Measurements on In5P3As2 (alloy, F-43m) find a band gap of 0.93 eV (film, 4 K, photoluminescence). According to HSE06@PBE, In5P3As2 (space group C2) has a computed electronic band gap of 0.81 eV.
According to HSE06, Pt5Ag3 (space group #166) (remark: doubtful) has a N(E) within ~0.2 eV of E_F of 0.386 states/eV per atom.
According to DD-PBE0, K2Mg2SbBi (space group #11) has a computed electronic band gap of 1.31 eV.
According to LDA, TaMnRhPt (space group Pmmm) (spins parallel) has a computed electronic band gap of 0.00 eV.
At the HSE06 level, Ir2NiCu2Al5 (space group Cm) (-1.5% biaxial strain in the (010) plane) shows a N(E) within ~0.2 eV of E_F of 0.317 states/eV per atom.
According to SOGGA11, CH4N2Se (space group #129) (under an applied pressure of 2 GPa) has a hole eff. mass (directional harmonic avg.) of 2.177 m_0.
According to B1WC, ZnSc2GeN4 (space group #121) has a computed electronic band gap of 3.36 eV.
At the r2SCAN level, Lu3NbO7 (space group Pnma) (remark: without LO-TO splitting) shows a maximum zone-center phonon frequency (no LO-TO splitting) of 916 cm^-1.
At the rev-vdW-DF2 level, ordered Ga0.5Al0.5Te0.375Se0.125S0.5 (space group #156) ([11-20] axis strained uniaxially by -3%) shows a strain energy per atom of 6.044 meV/atom and a stress along the uniaxial loading direction (positive for tension) of -2.552 GPa.
Experimentally, SnCl2 (Pnma) has a volume of 26.49 Å³/atom (diffraction). At the r²SCAN+rVV10 level, SnCl2 (stannous chloride) (space group #225) shows a volume per atom of 27.0 Å^3/atom.
According to CHGNet 0.3.0 (machine-learned potential), Sc4SnSe3 (space group #65) (-1.5% isotropic strain within the (010) plane) has a strain energy per atom of 4.193 meV/atom and an avg. in-plane stress (+ = tension) of -2.170 GPa.
At the SG4 level, Rh2Pd3 (space group #166) (under an applied pressure of 8 GPa) shows a volume per atom of 13.7 Å^3/atom.
When unstrained SiC (6H, P63mc) is measured, the electron mass is 0.69 m_e. According to SCAN, 6H-silicon carbide (+1.5% shear deformation between [1-100] and [11-20]) has an electron effective mass m* of 0.50 m_0.
According to HSE06, PbHfS3 (space group R-3) has a computed electronic band gap of 1.84 eV.
At the PBEsol level, Zr2NbWN4 (space group #12) shows a N(E) within ~0.2 eV of E_F of 0.337 states/eV per atom.
At the LDA level, PtAgCuAl (space group Pmmm) shows a volume per atom of 13.9 Å^3/atom.
According to r2SCAN, FeNiF6 (space group #148) (fixed FePdF6 cell) has a mean NN distance of 1.899 Å and an average of the 6 shortest interatomic distances from the Ni site of 1.921 Å.
At the r2SCAN level, Pt10InPb (space group #47) shows a Debye temperature from elastic constants of 205.1 K.
At the r2SCAN level, MgNi2Ga (space group #225) shows a N(E) within ~0.2 eV of E_F of 0.591 states/eV per atom, a ⟨v_F⟩ of 5.394 10⁵ m/s, a VRH shear modulus G of 44.90 GPa, an isotropic Young's modulus in the Voigt–Reuss–Hill (VRH) scheme of 121.5 GPa, a c11 of 154.9 GPa and a c12 of 129.9 GPa.
At the MACE-MPA-0 (machine-learned potential) level, Ca2IrGaO6 (space group #12) (+0.75% isotropic strain within the (010) plane) shows a volume per atom of 11.8 Å^3/atom.
According to r2SCAN, FeHf2Si2 (space group #127) (remark: doubtful: a missing or small moment may come from starting with too little spin, or none) has a formation enthalpy of -0.64 eV per atom.
According to PBEsol+DMFT, YCuF6 (space group #166) has a maximum dynamically screened moment of a d shell in the paramagnetic state of 1.782 μB and a largest instantaneous d-shell moment m_inst of 1.833 μB.
At the SCAN level, W4AlGeC2 (space group #187) shows a N(E) within ~0.2 eV of E_F of 0.522 states/eV per atom.
At the r2SCAN level, Rh2Co3 (space group #69) (under an applied pressure of 2.5 GPa) shows a N(E) within ~0.2 eV of E_F of 1.102 states/eV per atom, a spin polarization near the Fermi level of -50.39 % and a largest local spin magnetic moment μ_spin of 2.055 μB.
According to LDA, CrFeIr2 (space group #47) has a total magnetic moment per atom of 0.42 μB/atom.
According to BEEF-vdW, Ti3Au3Zn3Al2Ga (space group #2) has a computed electronic band gap of 0.00 eV.
At the HSE06 level, Pb2MgSnS4 (space group Pmm2) (on the lattice of Pb2CdSnS4) shows a computed minimum direct energy gap of 0.232 eV.
At the PBEsol level, NaBaCdSb (space group F-43m) shows a Poisson's ratio ν_H in the Hill approximation of 0.308, a longitudinal sound speed in the polycrystalline material of 2.900 km/s, a polycrystalline transverse sound velocity of 1.527 km/s and a Debye temperature from elastic constants of 161.4 K.
At the r²SCAN+D3(BJ)-ATM level, C12H10Cl2HgN2O4 (space group #2) (under an applied pressure of 1 GPa) (remark: doubtful: the result may have an error that comes from the set-up or the analysis) shows an electron effective mass m* of 4.47 m_0.
At the r2SCAN level, Rh4CuAl3 (space group #166) ([1-100] axis strained uniaxially by +0.5%) shows a volume per atom of 13.1 Å^3/atom.
When UReB3 (P63/mmc) is measured, the volume is 11.40 Å³/atom (diffraction). According to optB86b-vdW, UReB3 (space group #194) has a volume per atom of 11.3 Å^3/atom.
At the r2SCAN level, In2Ga5PSb6 (space group #160) (fixed In2Ga5PAs6 cell) shows a N(E) within ~0.4 eV of E_F of 0.066 states/eV per atom.